Simulation summary

crystal  space group  case  functional  remark  volume per atom [A^3/atom]  experiment
ordered Zr0.25Ti0.75S2  P-4m2  -  GGA-PBEsol  -  20  -
Mg6SeTe5  Cmmm  biaxial ε∥ = +0.8%, (001) plane  r²SCAN  -  26  -
ordered Sn0.25Si0.75  Fmm2  -  GGA-PBE  -  25  -
SrZrO2S  P4/mmm  -  GGA-PBE  -  18  -
Zr5Ge3  P63/mcm  +3% axial strain in the [0001] direction  SevenNet-0 (machine-learned potential)  -  20  -
Ge  -  -  BLYP  -  26  volume = 22.64 Å³/atom (298 K, diffraction)
Ba2SnZrO6  P4/mmm  -  GGA-PBEsol  -  14  -
CaMgH4  P4/mmm  -  GGA-PBEsol  -  11  -
SnGe3S4  C2/m  -  PET-OMat-S (machine-learned potential)  -  22  -
TaNb2Se6  C2/m  +3% biaxial strain in the (001) plane  PBE+D3(BJ)  -  22  -
ordered Sc0.25Ga0.25Al0.5N  P3m1  -  PET-OMat-S (machine-learned potential)  -  12  -
IrCo2Ag  P4/mmm  -  vdW-DF-cx  -  13  -
PtAgCuAl  Pmmm  -1.6% uniaxial strain along [010]  EAM (force field)  doubtful: it relaxed to a cell whose proportions differ from the given one's by over 8%  15  -
Cu2PBr  P-6m2  at 6 gigapascals  PBE+D3(BJ)  -  18  -
hexagonal CdTe  -  -  GGA-PBEsol  -  34  CdTe (F-43m): volume = 34.01 Å³/atom (diffraction)
Mg3Ag  P63/mmc  -  GGA-PBE  -  20  -